First-principles data

formula & space group & case & observed & method & cell volume per atom [Å3/atom] \\
\hline
RuIn2 & Fddd & - & - & DFT-r2SCAN & 18.3 \\
Ba6 Ca7 H26 & C2/m & - & - & DFT-r2SCAN & 16.0 \\
Mn1 Re1 Rh6 & P4/mmm & - & - & DFT-r2SCAN & 13.8 \\
Bi2 Ca3 Te6 & R-3m & - & - & r²SCAN+U & 34.5 \\
AlTiN2 & R-3m & - & - & DFT-r2SCAN & 8.9 \\
Ag10 Al2 Sr1 & Fmmm & - & - & DFT-r2SCAN & 18.8 \\
N1 Zn1 Zr2 & P6$_{3}$/mmc & - & - & DFT-r2SCAN & 16.3 \\
CaRhZn3 & P4/nmm & - & - & DFT-r2SCAN & 19.0 \\
K1 Sb1 Sn1 & P6$_{3}$mc & - & volume 35.89 Å³/atom (diffraction) & r²SCAN+rVV10 & 35.9 \\
MgCrF6 & R-3 & - & volume 12.29 Å³/atom (diffraction) & r²SCAN+U & 12.0 \\
cubic Laves phase HfCr$_{2}$ & - & spin-paired calculation & - & DFT-r2SCAN & 14.6 \\
F6 In1 Na3 & P2$_{1}$/c & - & - & r²SCAN+rVV10 & 12.9 \\